First-principles data

GaAl3N2As2 in #8, -0.5% biaxial strain in the (010) plane / DFT-PBEsol / volume 15.5 Å³/atom
Li8Cu in I4/mmm, -2% biaxial strain in the (100) plane / DFT-PBEsol / volume 17.0 Å³/atom
Ca2LaYAl4Si4 in C2/m / DFT-PBEsol / volume 21.3 Å³/atom
XeC2O4F2 in #12, at 0.5 GPa / rVV10 / volume 16.2 Å³/atom
V2MoCrN4 in P-6m2 / DFT-HSE06 / volume 8.6 Å³/atom
LiIrGe2O6 in #146 / vdW-DF3-opt1 / volume 9.7 Å³/atom
Nb2TaVSi4Sb4 in #107 / PET-OMat-S (machine-learned potential) / volume 18.1 Å³/atom
In4S2SeTe3 in Imm2 / DFT-PBEsol / volume 25.7 Å³/atom
ZnN4H8Cl2 in #12 / PET-OMat-S+D3(BJ) (machine-learned potential) / volume 9.4 Å³/atom; vs observed: volume 9.44 Å³/atom (diffraction)
Hf4CoP in #124 / CHGNet 0.3.0 (machine-learned potential) / volume 18.2 Å³/atom
ZrCo2Zn in #225 / DFT (LDA) / volume 12.7 Å³/atom
Nb4Mo3Ni2 in P-3m1, -1.5% uniaxial strain along [1-100] / DFT-HSE06 / volume 15.5 Å³/atom
Fe2Co2Pt4Ni5 in #8 / PET-OMat-S (machine-learned potential) / volume 12.7 Å³/atom
PbCd2ZnSe4 in #1, Cm order with 46% unlike pairs / DFT-r2SCAN / volume 28.9 Å³/atom
NbWSe5 in #11 / rev-vdW-DF2 / volume 21.7 Å³/atom
Ba2YAgO4 in #123, at 20 GPa / HSEsol / volume 16.6 Å³/atom
Mn2Pt5Co in #156 / SevenNet-l3i5 (machine-learned potential) / volume 14.2 Å³/atom
carbon disulfide in #64 / rVV10 / volume 24.8 Å³/atom
indium disilicate in #12, -3% biaxial strain in the (010) plane / DFT-PBEsol / volume 11.7 Å³/atom; vs observed: unstrained In2Si2O7 (C2/m): volume 11.89 Å³/atom (300 K, diffraction)
Au4Ga3P3 in #156 / PET-OMAD-S (machine-learned potential) / volume 18.2 Å³/atom
VCoGe in P4/nmm / DFT-r2SCAN / volume 14.3 Å³/atom
CsAuF6 in R-3 / DFT-r2SCAN / volume 17.8 Å³/atom
Ti2PdNi3Al2 in #156 / PET-OMAD-S (machine-learned potential) / volume 13.6 Å³/atom
tetragonal bismuth oxybromide / vdW-DF-cx (remark: doubtful: it relaxed to a cell whose proportions differ from the given one's by over 8%) / volume 20.3 Å³/atom; vs observed: volume 20.64 Å³/atom (diffraction)